| Compound | Symmetry | Case | Method | Remark | Result | experiment |
|---|---|---|---|---|---|---|
| cubic Cs$_{2}$RbAsF$_{6}$ | Fm-3m, #225 | - | r2SCAN | - | formation energy -2.70 eV per atom | - |
| orthorhombic CaGa$_{2}$Se$_{2}$Te$_{2}$ | Cccm, #66 | - | HSE06 | - | calculated bandgap energy 1.76 eV | - |
| orthorhombic Ag$_{3}$TeSe$_{4}$ | Cmmm, #65 | under uniaxial strain of -0.5% in the [001] direction | r2SCAN | - | longest Te–neighbour distance in the first coordination sphere 2.807 Å | - |
| tetragonal Au$_{3}$Ni$_{5}$ | I-4m2, #119 | ferromagnetic | PBEsol | - | formation energy 0.10 eV per atom | - |
| Hf6CoGa2 | P-62m | at 12 GPa | PET-OMat-S (machine-learned potential) | - | cell volume per atom 17.6 Å³ per atom | - |
| monoclinic Ba$_{5}$YC$_{6}$ | C2/m, #12 | uniaxial ε_[010] = +1.5%, ε$_{⊥}$ = 0 | r2SCAN | - | average DOS within approximately ±0.4 eV of the Fermi level 1.075 states/eV per atom | - |
| tetragonal LaAu$_{4}$Al$_{3}$ | P4/mmm, #123 | - | r2SCAN | - | cell volume per atom 20.1 Å³ per atom | - |
| MnFe2PdCo2 | P4mm | - | HSEsol | - | total magnetic moment per atom 2.48 μ_B/atom | - |
| orthorhombic TiMoGe | Pnma, #62 | under uniaxial strain of +2% in the [010] direction | PBEsol | - | cell volume per atom 15.5 Å³ per atom | - |
| chrysene (C$_{18}$H$_{12}$) | - | at p = 1.5 GPa | HISS | - | calculated minimum direct band gap 3.333 eV; direction-averaged hole mass m$_{h}$ (harmonic mean) 1.538 m_0 | C18H12 (C2/c) at ambient pressure: optical gap 3.3 eV (20 K, transmission EELS) |
| orthorhombic In$_{2}$Al$_{3}$P$_{4}$Sb | Imm2, #44 | at the lattice parameters of In$_{2}$Al$_{3}$As$_{4}$Sb | PBEsol | - | bulk modulus K 47 GPa | - |
| tetragonal Au$_{15}$AgSn$_{4}$ | P4/mmm, #123 | - | HISS | - | cell volume per atom 18.6 Å³ per atom | - |
| trigonal Ti$_{3}$C$_{2}$ | P-3m1, #164 | - | OFR2 | - | cell volume per atom 11.9 Å³ per atom | - |
| trigonal Ga$_{6}$As$_{5}$Sb | P3m1, #156 | - | MACE-MPA-0+D3(BJ) (machine-learned potential) | - | softest optical mode frequency at q = 0 (negative if unstable) 33.53 cm-1 | - |
| CaMgPb2P4 | I-42m | - | PBEsol | - | cell volume per atom 28.2 Å³ per atom | - |
| orthorhombic MnFe | Cmmm, #65 | -1.2% (010) biaxial strain | MEAM (force field) | - | cell volume per atom 12.0 Å³ per atom | - |
| Fe2MnPt | Fm-3m | - | WC | - | total magnetic moment per atom 2.36 μ_B/atom | - |
| orthorhombic Ca$_{2}$ZnTe$_{3}$ | Immm, #71 | - | PET-OMAD-S (machine-learned potential) | - | softest optical mode frequency at q = 0 (negative if unstable) -93.97 cm-1 | - |
| YCo2Al2 | I4/mmm | - | vdW-DF-cx | - | average DOS within approximately ±0.2 eV of the Fermi level 0.849 states/eV per atom | - |
| Mg2Zn4SeTe5 | P3m1 | - | PET-OMat-S (machine-learned potential) | without LO-TO splitting | highest Γ-point phonon frequency 287 cm-1 | - |
| orthorhombic K$_{2}$O | Pnma, #62 | - | r2SCAN | - | crystallographic density D$_{x}$ 2.629 g/cm3; average nearest-neighbor distance 2.669 Å; unit cell dimension a 6.829 Å; b 4.293 Å; c 8.117 Å; mean distance between the K site and its first-shell neighbors 2.730 Å | K2O (Fm-3m): density 2.35 g/cm³ |
| rhombohedral MgCr$_{3}$VS$_{8}$ | R3m, #160 | - | r2SCAN | - | maximum spin magnetic moment on a single atom 2.959 Bohr magnetons | - |
| cubic SmIr$_{3}$B | Pm-3m, #221 | - | r2SCAN | doubtful: it includes the strain energy of another functional's geometry | formation energy -0.46 eV per atom | - |
| monoclinic Ga$_{2}$S$_{3}$ | Cm, #8 | under uniaxial strain of +1.6% in the [001] direction | GLLB-SC | doubtful | direction-averaged hole mass m$_{h}$ (harmonic mean) 1.193 m_0 | - |
| hexagonal Ti$_{2}$InN | P6$_{3}$/mmc, #194 | +3% biaxial strain parallel to (0001), zero out-of-plane strain | PBEsol | - | average DOS within approximately ±0.2 eV of the Fermi level 0.577 states/eV per atom; E(ε) − E(0) 20.25 meV atom⁻¹; mean in-plane stress (negative in compression) 7.668 GPa | - |
| SrPtIn | Pnma | - | r2SCAN | - | cell volume per atom 24.5 Å³ per atom | - |
| fluorite-type PtSn$_{2}$ | - | +6.75% shear deformation between [110] and [001] | BEEF-vdW | - | average DOS within approximately ±0.2 eV of the Fermi level 0.403 states/eV per atom; average Fermi velocity 8.362 10⁵ m/s; E(ε) − E(0) 8.059 meV atom⁻¹; shear component of the stress tensor 1.408 GPa | - |
| monoclinic Mo$_{2}$Ge$_{3}$ | C2/m, #12 | - | N12 | - | average DOS within approximately ±0.2 eV of the Fermi level 0.488 states/eV per atom | - |
| tetragonal CaSc$_{2}$Te$_{4}$ | I422, #97 | - | PET-OMat-S (machine-learned potential) | - | cell volume per atom 34.3 Å³ per atom | - |
| rhombohedral NaUSe$_{4}$ | R-3m, #166 | - | HSE06 | doubtful: this method may have relaxed the cell to another structure than the given one | cell volume per atom 26.3 Å³ per atom | - |
| trigonal AsS$_{2}$ | P-3m1, #164 | - | HSE06 | doubtful | average Fermi velocity 6.318 10⁵ m/s | - |
| tetragonal ordered GeTe$_{0.5}$Se$_{0.5}$ | P4/mmm, #123 | under uniaxial strain of +1% in the [110] direction | LDA | - | cell volume per atom 23.3 Å³ per atom | - |